TaNiSi2 (space group I4/mmm) (at 7.5 GPa) was studied in MACE-MPA-0 (machine-learned potential), where its volume equals 13.0 Å³/atom.

Within rev-vdW-DF2, Ge₂BiInS₅ (space group P3m1) is found to have a volume of 22.3 Å³/atom.

Pb2GeSn (space group P3m1) was studied in DFT-PBE, where its volume equals 36.0 Å³/atom.

Within DFT-PBEsol, Pd₂Ni₂GeSi₃ (space group Pm) is found to have a volume of 13.6 Å³/atom.

Within GFN1-xTB (tight binding), rock-salt TiN (-0.75% uniaxial strain along [110]) is found to have a volume of 9.1 Å³/atom. In the lab, unstrained TiN (Fm-3m) shows a volume of 9.49 Å³/atom (diffraction).

HfZrTi2O8 (space group Cm) (-1% uniaxial strain along [010]) was studied in DFT-PBEsol, where its volume equals 13.1 Å³/atom.

Within PBE+D3(BJ), Mo2S3Te (space group Imm2) is found to have a volume of 19.2 Å³/atom.

B33 CuZr was studied in DFT-PBEsol, where its volume equals 16.9 Å³/atom.